Calculations on Fe₃RuAl₈ in Immm with r²SCAN yield a K0 of 169 GPa.
With rVV10, we obtain for ordered In₀.₅Ga₀.₅S₀.₇₅Se₀.₂₅ in Cm (biaxial ε∥ = +1%, (100) plane) a volume of 26.1 Å3/atom.
With r²SCAN, we obtain for ordered Ba₀.₅Sr₀.₅Au₂O₂ in I4̄m2 a relative permittivity εr (electronic contribution, averaged over directions) of 6.001 and a polarization-averaged long-wavelength refractive index of 2.450.
Calculations on alpha-Si₃N₄ (strained +2.25% in shear between [0001] and [112̄0]) with r²SCAN yield an E_strain of 2.262 meV atom⁻¹ and a shearing stress of 3.089 GPa.
With rVV10, we obtain for SnSe₂ in R3̄m (remark: without LO-TO splitting) a highest-frequency Γ mode without LO–TO splitting of 222 cm⁻¹.
Calculations on SnPb₂S₂I₂ in C2/m with GGA-PBEsol yield an orientationally averaged effective hole mass (harmonic average) of 0.396 mₑ, a highest phonon frequency at q = 0 for the cell used in the calculation of 224.3 cm⁻¹ and a Pb₃S₂I₂–Sn₃S₂I₂ mixing energy (C2/m endmembers as reference) of 3.629 meV atom⁻¹.
With GGA-PBEsol, we obtain for Al₃PSb₂ in P3m1 (uniaxial [0001] strain of +1.6%, laterally clamped) a calculated direct gap Eg,dir of 0.186 eV.
Calculations on LaCo2B2 in I4/mmm (-3% biaxial strain in the (001) plane, other dimensions held) with GGA-PBEsol yield a calculated band gap Eg of 0.00 eV. Experiment gives unstrained LaCo2B2 (I4/mmm) a band gap of 0 eV (metallic, no gap).
Calculations on Ca₃SnF₂ in Cmcm (biaxial ε∥ = +0.8%, (001) plane) with GGA-PBEsol yield an E_strain of 0.688 meV atom⁻¹ and a direction-averaged in-plane stress σip (positive for tension) of 0.611 GPa.
Calculations on inverse Heusler Mn₂RuSn (biaxial ε∥ = -0.5%, (111) plane) with SevenNet-l3i5 (machine-learned potential) yield a wavenumber of the lowest-lying optical phonon at the Brillouin zone centre (negative if imaginary) of 138.9 cm⁻¹.
Calculations on ThOHF in R3̄m with HSE06+D3(BJ) (remark: without LO-TO splitting) yield a highest-frequency Γ mode without LO–TO splitting of 1482 cm⁻¹.
With LDA, we obtain for HfTiZrSn in P4mm (remark: doubtful: it includes the strain energy of another functional's geometry) an E_form of -0.24 eV/atom.
With GGA-PBEsol, we obtain for CdAg in I41/amd a volume of 18.1 Å3/atom. Experiment gives CdAg (Pm-3m) a volume of 18.46 Å³/atom (diffraction).
With SevenNet-0 (machine-learned potential), we obtain for NbRhPtZn in F222 a volume of 15.4 Å3/atom.
Calculations on La2RuPtSi6 in Amm2 with GGA-PBEsol yield a K0 of 127 GPa.
With r²SCAN, we obtain for Ti₃TaAl₂C₂ in P3m1 (remark: without LO-TO splitting) a highest-frequency Γ mode without LO–TO splitting of 668 cm⁻¹.
With r²SCAN, we obtain for Ba₂CuAu in P6₃/mmc (under uniaxial strain of -1.5% in the [11̄00] direction) a lattice constant a of 4.574 Å, a c of 16.63 Å, a calculated density of 5.835 g/cm³, an average nearest-neighbour interatomic distance of 2.988 Å, a minimum first-shell coordination distance d_min of Au of 2.642 Å and a distance from gold to the furthest atom in its first coordination sphere of 2.662 Å.
Calculations on ordered Si₀.₅Ge₀.₅SSe in P1 with mBEEF yield a volume of 26.4 Å3/atom.
With r²SCAN, we obtain for Pd₅Pt in P4/mmm a K0 of 198 GPa.
Calculations on LaLuNSeF in C2/m with GGA-PBEsol yield a K0 of 65 GPa.
Calculations on Ti₄IrRh in P4/mmm with GGA-PBEsol yield a resistivity ρ at 300 K of 9.9 micro-ohm cm.
Calculations on Sn₃O₄ in P2₁/c with rSCAN yield a calculated band gap Eg of 2.08 eV. When Sn3O4 (P21/c) is measured, the band gap is 2.46 eV (powder, nanostructure, UV-vis diffuse reflectance).
With r²SCAN, we obtain for GaBAs₂ in P3m1 (biaxial ε∥ = +2.4%, (0001) plane) a wavenumber of the lowest-lying optical phonon at the Brillouin zone centre (negative if imaginary) of 82.35 cm⁻¹.
With MACE-MPA-0 (machine-learned potential), we obtain for PbGe₂Si₅ in Pmm2 a G_VRH of 30.00 GPa, a Young's modulus E in the Hill approximation of 78.32 GPa, an isotropic Poisson ratio (VRH) of 0.305, an aggregate compressional wave velocity VP of 4.939 km/s, a polycrystalline transverse sound velocity of 2.615 km/s and a Debye temperature ΘD from the average sound velocity of 304.6 K.